Ti5Ge in P-62m; hybrid DFT (HSE06); calculated band gap 0.0 eV
HfSi2O6 in C222; DFT (r2SCAN); calculated band gap 5.5 eV
SnS2 (stannic sulfide) in Fd-3m, at p = 1 GPa; hybrid DFT (HSE06); calculated band gap 2.1 eV; vs expt.: SnS2 (P-3m1): band gap 2.22 eV (single crystal, n-type, grown by chlorine vapor transport)
chalcopyrite silver gallium disulfide in I-42d; DFT (PBEsol) (remark: doubtful: two programs disagree under PBEsol); calculated band gap 0.8 eV; vs expt.: band gap 2.7 eV (300 K, thermal gap)
C4H5NO4S in P-1; DD-RSH-CAM; calculated band gap 6.9 eV
Al2InBSb4 in P-4m2; hybrid DFT (HSE06); calculated band gap 0.4 eV
KIn2TiCl6 in R3, -3% uniaxial strain along [1-100]; GAM; calculated band gap 0.0 eV
Zn3Cd3S2Se4 in Pm, -0.8% (001) biaxial strain; hybrid DFT (HSE06); calculated band gap 1.7 eV
chalcopyrite AgInSe2 in I-42d; evGW0@r²SCAN; calculated band gap 0.7 eV; vs expt.: band gap 1.24 eV (single crystal, 80 K, optical absorption edge)
La3YIn4 intermetallic in P4/mmm, +1.5% [100] uniaxial strain; OFR2; calculated band gap 0.0 eV
strontium calcium hafnium oxide Sr3Ca3HfO8 in C2/m, +2% [001] uniaxial strain; B1WC; calculated band gap 5.2 eV
CeZnPO in R-3m; mBEEF; calculated band gap 0.0 eV
NaTiS2 in P-3m1, at 15 GPa; DFT (PBEsol); calculated band gap 0.0 eV
Ca2SeF2 in P-3m1, on the lattice of Ca2SF2; hybrid DFT (HSE06); calculated band gap 4.0 eV
tetragonal potassium metaniobate, under +1.8% shear between [110] and [001]; GW (G0W0@r²SCAN); calculated band gap 3.4 eV
Rh6PdCu intermetallic in C2/m, +0.75% (001) biaxial strain; HISS; calculated band gap 0.0 eV
titanium nickel germanide TiNi6Ge in P4/mmm; hybrid DFT (HSE06); calculated band gap 0.0 eV
Ti2V2SSe7 in P3m1; PBEsol+DMFT; calculated band gap 0.0 eV
ordered ZrPtSn0.25Ge0.25Si0.5 in Pm, +2.4% [001] uniaxial strain; r²SCAN+D3(BJ)-ATM+SOC; calculated band gap 1.1 eV
Ga7P5Sb2 in R3m; hybrid DFT (HSE06); calculated band gap 0.5 eV
copper tin oxide CuSnO2 in C2/m; GW (G0W0@r²SCAN); calculated band gap 2.3 eV
Mg2ZrCu intermetallic in P4/mmm; hybrid DFT (HSE06); calculated band gap 0.0 eV
α-stannous selenide, under +6.75% shear between [100] and [001]; r²SCANh; calculated band gap 1.2 eV; vs expt.: unstrained SnSe (B29, Pnma): band gap 0.88 eV
W3NbS3Se5 in P3m1, at p = 3 GPa; HSE06+D3(BJ); calculated band gap 0.0 eV